We ran HSE06 on double perovskite NaLaMgWO6 (C2/m, #12) and found that its V/N is 12.0 Å³/atom. When it is measured, the volume is 12.05 Å³/atom (diffraction). We ran r²SCAN on rutile cobalt dioxide and found that its mass per unit volume is 5.91 g/cm3, its formation energy with respect to competing phases is -7 meV atom⁻¹, its cohesive energy is 4.59 eV per atom and its DOS at the Fermi level is 0.18 per eV per atom. We ran r²SCAN with the RPA's correction on a neutral Po vacancy (VPo) in rock-salt strontium polonide and found that its RPA-corrected E_vac (most electronegative element) is 4.33 eV. When LiBiBr4 (P2/c, #13) is calculated with r²SCAN+rVV10, the V/N is 29.4 Å³/atom. We ran r²SCAN, harmonic on Mn3Pd9Ga3Al (P4/mmm) and found that its lowest optical phonon frequency ω_opt(Γ) in r2SCAN (< 0 if imaginary) is 22 cm-1, its highest q = 0 phonon frequency from the analytic part of the r2SCAN dynamical matrix is 299 cm-1, its softest cell-doubling zone-boundary phonon in r2SCAN (imaginary frequencies given as negative) is 24 cm-1, its largest imaginary phonon frequency (r2SCAN, given as negative, 0 if none) is 0 cm-1, its highest r2SCAN phonon frequency is 299 cm-1 and its r²SCAN mean phonon frequency is 151 cm-1. We ran HSE06 on Mg2ZnN2 (I4/mmm) and found that its theoretical direct band gap is 1.43 eV. When the (20-1) surface of Al4ZrO8 (C2/m, #12) is calculated with r²SCAN, the surface energy is 0.97 J m⁻². We ran r²SCAN on KAuTe (P6_3/mmc, #194) and found that its mass per unit volume is 6.42 g/cm3, its formation energy with respect to competing phases is -49 meV atom⁻¹ and its cohesive energy is 2.95 eV per atom. We ran r²SCAN+rVV10 on Sr8As5Cl (I-4) and found that its rigidity modulus is 24 GPa and its Young's modulus E is 59 GPa. We ran r²SCAN+D4 on Y3C (P-3m1, #164) and found that its formation energy is -0.28 eV per atom. We ran r²SCAN on neodymium niobate (C2/c, #15) and found that its r2SCAN-calculated ε_inf is 4.40. When NiRhSb6 (C2/m, #12) is calculated with r²SCAN+rVV10, the net spin moment is 0.00 μ_B/atom. When MgAu2F8 (P2_1/c, #14) is calculated with r²SCAN+rVV10, the V/N is 13.3 Å³/atom. As measured, MgAu2F8 (P21/c) has a volume of 14.02 Å³/atom (diffraction). We ran r²SCAN on Hf3Nb3Sn2 (R32, #155) and found that its V/N is 20.1 Å³/atom. When rock-salt tin antimonide is calculated with r²SCAN+rVV10, the particle elongation (Gibbs–Wulff construction) is 1, the flatness of the crystal's equilibrium form is 1, the area fraction of the dominant facet family in the Wulff shape is 66 %, the Wulff-shape surface energy Σγ_hkl A_hkl/ΣA_hkl is 0.509 J m⁻² and the formation energy of a 5 nm nanoparticle is 0.116 eV per atom. We ran r²SCAN+rVV10 on In7IrAs8S32 (I-4, #82) and found that its rigidity modulus is 12 GPa and its Young's modulus E is 31 GPa. We ran r²SCAN+U on the (0001) surface of Ga4V2O9 (P-3c1, #165) (remark: with the H2O split) and found that its adsorption energy for H2O bound to a cationic metal or metalloid centre is -1.46 eV and its ΔΔE_ads(CO − H2O) at a metal/metalloid ion site is 1.01 eV. We ran HSE06 on HgCr2O4 (Fd-3m) and found that its theoretical direct band gap is 3.12 eV and its theoretical band gap with SOC is 2.42 eV. When the (10-11) surface of Ti13Co8Al9 (R3m, #160) is calculated with r²SCAN (remark: on the first side of (10−11), N next to Ti, H to Co and Ti), the activation barrier E_a for NH3(ads) dissociation calculated with the r2SCAN functional is 0.57 eV, the r2SCAN dissociative adsorption energy of NH3 (adjacent fragments) is -2.10 eV and the r2SCAN transition-state energy for NH3 dissociation is -0.759 eV. When zinc-blende gallium(III) arsenide is calculated with RPA on RPBE's orbitals, for r²SCAN+rVV10's lowest face, the surface energy in the random phase approximation is 0.87 J m⁻². We ran r²SCAN on Sr3Ag3Cd2 (Cmcm) and found that its K_0 is 37 GPa. When La3Mg4Sn4 (Immm, #71) is calculated with PBEsol, the mass per unit volume is 5.67 g/cm3, the formation energy with respect to competing phases is 24 meV atom⁻¹ and the DOS at the Fermi level is 0.73 per eV per atom. When K2CuNbSe4 (Fddd, #70) is calculated with DD-RSH-CAM with spin-orbit coupling, the theoretical electronic band gap is 3.22 eV. When the (101) surface of Sc3InS (Pnma, #62) is calculated with r²SCAN (remark: on (101), next to Sc), the activation barrier E_a for NH3(ads) dissociation calculated with the r2SCAN functional is 0.66 eV, the r2SCAN dissociative adsorption energy of NH3 (adjacent fragments) is -3.10 eV and the r2SCAN transition-state energy for NH3 dissociation is -0.473 eV.